Simulation summary

Within HSE06, InB3O6 [C2] is found to have a bulk modulus in HSE06 of 101 GPa, a shear modulus in HSE06 of 24 GPa and a Young's modulus in HSE06 of 67 GPa.
the (112) In2SbAs surface [P-4m2, #115] was studied in r2SCAN, where its surface energy equals 0.59 J/m2.
NaCu9Si3 [C2/m, #12] was studied in r2SCAN, where its density equals 6.82 g/cm³, its energy above competing phases equals 46 meV/atom, its cohesive energy equals 3.90 eV/atom and its states at Fermi level equals 0.24 per eV per atom.
Within a hybrid's calculation of manganese's light (HSE06 ΔSCF on r2SCAN+U's structure, scaled to measurement), Zn5SeS4 [I-4m2, #119] is found to have an energy of Mn²⁺'s emission of 2.131 eV.
Ti4SiN2 [Cmcm, #63] was studied in r2SCAN, where its formation energy equals -1.44 eV/atom.
Within r2SCAN+rVV10, orthorhombic lead chloride is found to have a formation energy of -1.46 eV/atom. Experiment gives it a formation enthalpy of -359.1 kJ/mol (C23, 298 K).
BaSn3O4 [P-62c, #190] was studied in r2SCAN, quasi-harmonic to first order, where its mean linear thermal expansion at 300 K by r2SCAN equals 15.4 10⁻⁶/K, its mean linear thermal expansion from 300 to 1000 K by r2SCAN equals 16.5 10⁻⁶/K, its mean Grüneisen parameter at 300 K by r2SCAN equals 0.94, its thermal pressure coefficient at 300 K by r2SCAN equals 1.69 MPa/K, its thermal expansion along a at 300 K by r2SCAN equals 17.6 10⁻⁶/K and its thermal expansion along b at 300 K by r2SCAN equals 17.6 10⁻⁶/K.
In on V's site in ilmenite-type CuVO3 [R-3] was studied in the study of a defect (r2SCAN, against HSE06's band edges), where its defect's formation energy in mid-gap, under the growth that favours it equals 2.28 eV.
KScHBP2O9 [P-1, #2] was studied in r2SCAN, where its bulk modulus equals 58 GPa.
YZr2In [Cmcm] was studied in r2SCAN, where its net magnetic moment equals 0.00 μB/atom.
germanium (Ge) was studied in r2SCAN+rVV10, where its shear modulus equals 55 GPa and its Young's modulus equals 133 GPa. In the lab, it shows a shear modulus of 56.4 GPa (isotropic-solid value) and a Young's modulus of 129 GPa.
Within RPBE against the same mixture relaxed again, Y4Co4Ga [C2/m, #12] (compare: mixture) is found to have an energy in RPBE above the mixture of its competing phases of -1 meV per atom.